Simulation summary

Within MACE-MPA-0 (machine-learned potential), Co$_{2}$NiAg (Pmm2, orthorhombic) is found to have an average volume per atom of 12.8 Å³ per atom. Mg$_{2}$CdHg$_{3}$O$_{6}$ (R3, rhombohedral) (+2% (0001) biaxial strain) was studied in CHGNet 0.3.0 (machine-learned potential), where its strain energy E$_{s}$ equals 4.169 meV atom⁻¹ and its average in-plane stress (tensile positive) equals 2.105 GPa. Within revTPSS, Ni2NH (P-4m2) (remark: doubtful: it includes the strain energy of another functional's geometry) is found to have an enthalpy of formation of 0.29 eV/atom. Within PBE+D3(BJ), Hf$_{2}$ZrS$_{2}$Se$_{4}$ (Cm, monoclinic) is found to have a m$_{h}$* (harmonic average over directions) of 0.274 m₀. CaZrO$_{2}$Se (P4/mmm, tetragonal) was studied in PBE, where its lowest ω$_{opt}$(Γ) (< 0 if imaginary) equals -188.0 1/cm. Within PBE, YMoSe$_{3}$ (P3m1, trigonal) is found to have a mean density of states in a window of roughly ±0.2 eV centred on E$_{F}$ of 0.490 states/eV per atom, a spin polarization near the Fermi level of 1.89 % and a max. atomic spin moment m$_{s}$ of 0.913 μ_B. Within PBE+D3(BJ), K$_{3}$HI$_{2}$ (P4/mmm, tetragonal) (same cell size and shape as Rb$_{3}$HI$_{2}$) is found to have an average electron effective mass of 0.47 m₀. Mg$_{2}$GeSiO$_{6}$ (R3, rhombohedral) (+2% (0001) biaxial strain) was studied in SevenNet-0 (machine-learned potential), where its strain energy E$_{s}$ equals 10.50 meV atom⁻¹ and its average in-plane stress (tensile positive) equals 8.550 GPa. Within PBE, hexagonal close-packed Zn is found to have a product of resistivity and electron mean free path along the c direction of 7.344 10⁻¹⁶ Ω m². Within HSE06, Li$_{2}$LuInI$_{6}$ (Fm$\bar{3}$m, cubic) is found to have a calculated bandgap energy of 2.28 eV. Within PBEsol, TaRu$_{2}$Co$_{3}$ (P3m1, trigonal) is found to have an enthalpy of formation of 0.20 eV/atom. Within SevenNet-l3i5 (machine-learned potential), C54 TiSi$_{2}$ (Fddd, orthorhombic) (pressure: 4 GPa) is found to have an average volume per atom of 13.8 Å³ per atom. Experiment gives TiSi2 (Fddd) at ambient pressure a volume of 14.14 Å³/atom (diffraction).